Simulation summary

## epsilon-CoSi
the RPA on the volume (on r2SCAN's orbitals) results
equilibrium volume V0 within the random phase approximation (RPA): 10.98 Å³ per atom

## IrGe (Pnma, no. 62)
r2SCAN results
average energy of a set of vacancies: 1.51 eV

## MgBa2Ge2O7 (P-421m, no. 113)
HSE06 (on a learned potential's structures, which DFT didn't relax again where its forces were small, with any size correction from that potential's own relaxations, and in HSE06's lattice) results
remark: here with no correction for the supercell's size
copper interstitial migration energy along the most favorable pathway (HSE06): 0.799 eV

## VTiC2 (R-3m, no. 166)
LDA results
compression modulus: 315 GPa

## chalcopyrite InLiSe2 (I-42d, no. 122)
HSE06 results
calculated band-gap energy: 2.57 eV
experimental value: InLiSe2 (Pna21): band gap 2.83 eV (298 K)

## BiScO4 (P2/c)
HSE06 results
calculated minimum direct band gap: 2.65 eV
calculated fundamental gap including spin–orbit effects: 2.67 eV

## Co2Sr3O7 (Ccce, no. 68)
r2SCAN results
remark: the magnetic order is undecided
magnetic moment: 0.41 Bohr magnetons per atom

## MgAg2SiO4 (I-4, no. 82)
HSE06 results
remark: or more
HSE06 minimum direct CB1–CB2 splitting near the CBM: 3 eV

## double perovskite Ca3TeO6
vdW-DF-cx results
volume per atom: 13.0 Å³ per atom

## CoTa2Si2 (C2/m, no. 12)
r2SCAN results
formation energy: -0.60 eV per atom

## V6Si5(011) surface (Ibam, no. 72)
r2SCAN results
surface energy per unit area: 2.32 J m⁻²

## Cu2InBS4 (I-4)
a calculation of effective masses (r2SCAN on HSE06's structure, without spin-orbit coupling) results
absolute VBM offset between spin channels: 0.00 eV

## Cu3Pt2 (R-3m, no. 166)
r2SCAN results
magnetic moment: 0.00 Bohr magnetons per atom

## InTlSe(10-10) surface (P31m, no. 157)
RPBE results
remark: relaxed again into space group P3m1, with a volume 26% larger than its try's
RPBE adsorption energy of CO: -0.03 eV

## Sc4Sb3S (Cmmm, no. 65)
r2SCAN+rVV10 results
shear modulus μ: 48 GPa
modulus of elasticity in tension: 120 GPa

## scheelite-type MoCaO4 (I41/a, no. 88)
HSE06 results
calculated minimum direct band gap: 4.88 eV
experimental value: band gap 4.5 eV (tetragonal scheelite, single crystal, optical absorption)

## inverse perovskite Sr3GeO (Pnma, no. 62)
r2SCAN+rVV10 results
density ρ: 4.59 g/cc
formation energy with respect to competing phases: -22 meV/atom
E_coh: 4.19 eV per atom

## ScLa3O6 (P21/c, no. 14)
r2SCAN results
formation energy: -3.67 eV per atom

## hexagonal BaAl2O4 (P63)
an estimate of Ce³⁺'s light (r2SCAN+U ΔSCF and a learned potential's force constants) results
remark: in a strongly distorted host
estimated Ce³⁺ Stokes shift: 0.17 eV
predicted full width at half maximum of each of the two Ce³⁺ emission sub-bands at 300 K: 166 meV

## CoMn2 (Imma, no. 74)
r2SCAN results
average energy of a set of vacancies: 1.43 eV

## ZrSnO4 (Cmmm), gap: HSE06, wavelength: 589, thickness: 500
r2SCAN with independent particles and HSE06's gap, at 589 nm results
real part of the refractive index at 589 nm (provided the direct gap exceeds the photon energy): 2.03
birefringence at 589 nm (if below the direct band gap): 0.120

## Al4Th3 (Immm, no. 71)
r2SCAN+rVV10 results
formation energy: -0.40 eV per atom

## Sc3CoIn2 (P4/mmm), neutral Sc vacancy, Sc-rich
r2SCAN results
ΔEf: 1.48 eV

## Hf7TcO16 (Fm-3m)
r2SCAN0 results
remark: the magnetic order is undecided
max. atomic moment: 0.71 μB
μ0M: 0.05 T
min(E_non-FM) − EFM: -1 meV per magnetic atom